r2SCAN meta-GGA predicts that TiRh$_{5}$ [Cmmm] (-2% axial strain in the [001] direction) (remark: without LO-TO splitting) has a highest optical phonon frequency at Γ of 258 cm-1.
HSE06 hybrid DFT gives ordered La$_{2}$TiMg$_{0.5}$Zn$_{0.5}$N [I4/mmm] a formation enthalpy of -0.76 eV atom⁻¹.
vdW-DF3-opt2 predicts that ScTiO [P4/nmm] has an average DOS within approximately ±0.2 eV of the Fermi level of 0.749 states/eV per atom.
r2SCAN+rVV10 predicts that Mo$_{3}$Te$_{5}$Se [R3] has a calculated direct band gap of 0.540 eV.
MACE-MPA-0 (machine-learned potential) gives ordered Sn$_{0.8}$Ge$_{0.2}$Se [R$\bar{3}$m] a C$_{44}$ of 36.61 GPa, a Hill-averaged Poisson ratio of 0.313, a polycrystalline longitudinal sound velocity of 3.639 km/s, a transverse sound velocity v$_{t}$ of the polycrystalline aggregate of 1.898 km/s and a Debye temperature derived from elastic moduli of 211.9 K.
HSE06 hybrid DFT predicts that Hf$_{2}$NbV$_{5}$S$_{12}$ [P1] (+3.6% equibiaxial strain in (001)) has a frequency of the lowest Γ-point optical mode (negative values denote imaginary frequencies) of 61.17 cm-1.
mBEEF predicts that Ta2HfAsP2 [Amm2] has an average DOS within approximately ±0.2 eV of the Fermi level of 0.632 states/eV per atom.
DFT-LDA predicts that Mg$_{4}$Te$_{7}$O [R3] has a formation enthalpy of -0.73 eV atom⁻¹.
r2SCAN meta-GGA gives IrAl [P3m1] an average DOS within approximately ±0.2 eV of the Fermi level of 0.531 states/eV per atom, a Drude plasma energy ħω_p averaged over directions of 5.526 eV, an in-plane Drude plasma frequency of 6.155 eV, an intraband plasma frequency ω$_{p}$ (E ∥ c) of 3.977 eV, an orientationally averaged ρλ figure of merit of 9.524 10⁻¹⁶ Ω m² and an in-plane ρλ product of 7.685 10⁻¹⁶ Ω m².
SevenNet-0 (machine-learned potential) gives LiNb$_{3}$O$_{8}$ [Cm] a G$_{H}$ of 36.94 GPa, an E$_{Hill}$ of 98.54 GPa, a Hill-averaged Poisson ratio of 0.334, a polycrystalline longitudinal sound velocity of 6.010 km/s, a transverse sound velocity v$_{t}$ of the polycrystalline aggregate of 3.002 km/s and a Debye temperature derived from elastic moduli of 416.4 K.
SevenNet-0 (machine-learned potential) gives ZnSnS$_{3}$ [R$\bar{3}$] (remark: doubtful: it relaxed to a cell whose proportions differ from the given one's by over 8%) a formation enthalpy of -0.46 eV atom⁻¹.
HSE06 hybrid DFT predicts that Zr$_{4}$NiPd [I422] has a calculated band-gap energy of 0.00 eV.
HSE06 hybrid DFT predicts that ordered Mg$_{0.8}$Zn$_{0.2}$O [I4/mmm] (+2.4% equibiaxial strain in (001)) has a calculated band-gap energy of 4.59 eV.
DFT (PBEsol) predicts that wurtzite MgS [P6$_{3}$mc] (initialized in the wurtzite phase) (remark: without LO-TO splitting) has a highest optical phonon frequency at Γ of 339 cm-1. Measurements on MgS (Fm-3m) find a highest zone-centre phonon of 240 cm⁻¹ (infrared spectroscopy).
AM05 gives Mg$_{2}$GeO$_{4}$ [P$\bar{3}$m1] a directionally averaged hole effective mass (harmonic mean) of 5.069 m0.
DFT-LDA predicts that Ti3MgC [Pm-3m] (on the lattice of Ti3AlC) (remark: without LO-TO splitting) has a highest optical phonon frequency at Γ of 728 cm-1.